r²SCAN gives Si<sub>2</sub>GeSn (P-4m2, No. 115) ((110) biaxial strain, ε = -0.5%) an energy difference ΔE with respect to the unstrained lattice of 0.560 meV per atom and a mean in-plane normal stress in the tension-positive convention of -0.686 GPa.

PET-OMAD-S+D3(BJ) (machine-learned potential) predicts that Hf<sub>3</sub>Si<sub>3</sub>N<sub>8</sub> (Imm2, No. 44) (under 4 GPa) has an average volume per atom of 10.6 Å³/atom.

GGA-PBEsol predicts that Mn<sub>2</sub>GaSi (Pmn2<sub>1</sub>, No. 31) (magnetic moments reversed on every other (100) plane) (remark: doubtful: it includes the strain energy of another functional's geometry) has an energy difference ΔE with respect to the ferromagnetically initialised state of 58.37 meV per Mn atom.

SevenNet-0 (machine-learned potential) gives Mo<sub>5</sub>RuAl<sub>2</sub> (P-4m2, No. 115) ((110) biaxial strain, ε = -0.8%) an energy difference ΔE with respect to the unstrained lattice of 2.107 meV per atom and a mean in-plane normal stress in the tension-positive convention of -2.834 GPa.

PET-OMAD-S (machine-learned potential) predicts that MoCo (P4/mmm) has a lowest zone-centre optic mode frequency (negative when imaginary) of 179.2 cm^-1.

GGA-PBEsol predicts that Zn2HgSTe2 (P3m1) has a lowest zone-centre optic mode frequency (negative when imaginary) of 21.35 cm^-1.

r²SCAN gives a two-dimensional structure of HfSSe a calculated bandgap of 1.25 eV.

PW91 predicts that Cu<sub>3</sub>Rh (R-3m, No. 166) has a near-Fermi-level density of states (DOS, window half-width ≈ 0.2 eV) of 0.690 states/eV per atom and an average Fermi velocity of 4.191 10⁵ m/s.

GGA-PBEsol gives Hg<sub>2</sub>STe (P-4m2, No. 115) (+1% [001] uniaxial strain) an average lateral strain of -0.413 %.

GGA-PBE gives CeB<sub>6</sub> (Pm-3m, No. 221) an average volume per atom of 10.0 Å³/atom. In experiments on it, the volume is 10.11 Å³/atom (100 K, diffraction).

GGA-PBE predicts that rock-salt SiC (+3.6% [111] uniaxial strain) has an average volume per atom of 8.6 Å³/atom. In the lab, unstrained SiC (R3m) shows a volume of 10.33 Å³/atom (diffraction).

r²SCAN gives Cs<sub>4</sub>BiNbCl<sub>12</sub> (R-3m, No. 166) a calculated direct gap E<sub>g</sub>,dir of 0.560 eV.

PBE+D3(BJ) gives InGaS<sub>2</sub> (P6<sub>3</sub>mc, No. 186) (with the lattice vectors of InGaSe<sub>2</sub>) (remark: without LO-TO splitting) a highest-frequency Γ mode without LO–TO splitting of 295 cm^-1.

GGA-PBEsol gives Pd<sub>2</sub>Ni<sub>2</sub>SiGe<sub>3</sub> (Pm, No. 6) a heat of formation of -0.47 eV per atom.

GGA-PBE gives In2GaAlN4 (P3m1) (+1.5% biaxial strain in the (11-20) plane) an effective mass of electrons of 0.07 m_0.

PET-OMAD-S (machine-learned potential) predicts that Na<sub>4</sub>SnS<sub>4</sub> (P-42<sub>1</sub>c, No. 114) (+2% [110] uniaxial strain) has an average volume per atom of 23.7 Å³/atom.

r²SCAN gives Fe<sub>3</sub>Co<sub>10</sub>Pt (P3m1, No. 156) a near-Fermi-level density of states (DOS, window half-width ≈ 0.4 eV) of 0.854 states/eV per atom, a spin polarization near the Fermi level of -69.56 % and a maximum spin magnetic moment on a single atom of 2.795 Bohr magnetons.

GGA-PBE gives Fe<sub>2</sub>PtNi (P2/m, No. 10) (+1.5% [010] uniaxial strain) an average volume per atom of 12.9 Å³/atom.

PET-MAD-S 1.6 (machine-learned potential) gives Hf<sub>2</sub>Ti<sub>6</sub>CN<sub>3</sub> (C2/m, No. 12) a heat of formation of -1.26 eV per atom.

GLLB-SC gives CdHgCl4 (C2/m) an effective mass of electrons of 0.52 m_0.

PET-OMat-S (machine-learned potential) gives MnTa<sub>2</sub>W<sub>2</sub>Cr (C2/m, No. 12) (remark: without LO-TO splitting) a highest-frequency Γ mode without LO–TO splitting of 344 cm^-1.

optB86b-vdW gives PbTiO<sub>2</sub>S (Amm2, No. 38) (under 12 GPa) an average volume per atom of 14.3 Å³/atom.

GGA-PBEsol gives wolframite-type ScNbO<sub>4</sub> a calculated bandgap of 3.53 eV. Measurements on ScNbO4 (P2/c) find an optical gap of 4.8 eV (from a fit with excitons, not a Tauc plot, at room temperature, by diffuse reflectance, on a powder).

SevenNet-l3i5 (machine-learned potential) gives LaRh<sub>2</sub>B<sub>2</sub>C (I4/mmm, No. 139) an average volume per atom of 13.2 Å³/atom.